Crystal & Symmetry & System & lab value & Theory & Remark & Calculated Eg (direct) [eV] \\
\hline
orthorhombic aluminum niobate & No. 65 & - & - & r²SCAN+D3(BJ) & - & 1.891 \\
LiO & P-6m2 & at 8 GPa & LiO (P63/mmc) at ambient pressure: optical gap 3.0 eV (powder, 295 K, UV/Vis diffuse reflectance) & GGA-PBEsol & - & 2.306 \\
orthorhombic AlInAsSb & No. 25 & (100)-plane biaxial strain: -3.6%, cell clamped out of plane & - & optB86b-vdW & - & 0.553 \\
monoclinic SnW₂S₃Se₃ & No. 8 & -1.6% isotropic strain within the (001) plane & - & rVV10 & - & 0.332 \\
tetragonal Ga₂ZnSiN₄ & No. 121 & same cell size and shape as ZnGa₂GeN₄ & - & evGW0@PBEsol & - & 3.802 \\
GaAl2B2Sb5 & Imm2 & - & - & HSE & - & 0.639 \\
orthorhombic scandium indium nitride ScIn₂N₃ & No. 71 & - & - & r²SCANh & - & 2.379 \\
tetragonal Cs₂SF₄Cl₂ & No. 87 & - & - & mBEEF & - & 2.204 \\
TiPt3S8 & P-3m1 & - & - & HSEsol & - & 0.789 \\
cubic potassium strontium arsenide KSrAs & No. 216 & same cell size and shape as KSrP & - & WC & - & 1.438 \\
Cs2KOBr & P4/mmm & on the lattice of Cs2KOI & - & GGA-PBEsol & - & 0.357 \\
monoclinic silver bismuth oxide AgBi₃O₆ & No. 10 & same cell size and shape as CuBi₃O₆ & - & PBEsol+U & - & 0.657 \\
orthorhombic Ga₅PAsSb₃ & No. 44 & at a pressure of 1 GPa & - & r²SCAN & - & 0.560 \\
monoclinic wolframite scandium niobate & - & - & band gap 4.8 eV (monoclinic wolframite-type, powder, UV-vis diffuse reflectance) & HSE & - & 5.173 \\
Cs2SCl6 & Fm-3m & - & - & HSE & - & 3.233 \\
monoclinic Al₃PAsSb & No. 8 & at a pressure of 0.5 GPa & - & HSE & - & 1.474 \\
monoclinic Hg₂Cd₃Se₃Te₂ & No. 8 & - & - & r²SCAN & doubtful: the gap is so narrow that the bands may be crossed or inverted & 0.090 \\
trigonal cesium hafnium nitride CsHf₂N₃ & No. 164 & - & - & HSE & - & 2.786 \\
rhombohedral ordered Mg₀.₅Cd₀.₅S & No. 166 & - & - & r²SCAN+D3(BJ) & - & 1.879 \\
Li2InAlSe4 & I-4 & - & - & r²SCAN & - & 2.739 \\
rhombohedral beryllium zinc selenide BeZn₄Se₅ & No. 160 & - & - & r²SCAN & - & 2.186 \\
SrGa2O4 & Fd-3m & on the lattice of SrSc2O4 & - & HISS & - & 4.012 \\
ZnN6 & P21/c & - & - & HSE06+D3(BJ) & - & 5.334 \\
rhombohedral calcium aluminum telluride Ca₃Al₂Te₆ & No. 146 & (0001)-plane biaxial strain: -3%, cell clamped out of plane & - & PBEsol+D3 & - & 1.285 \\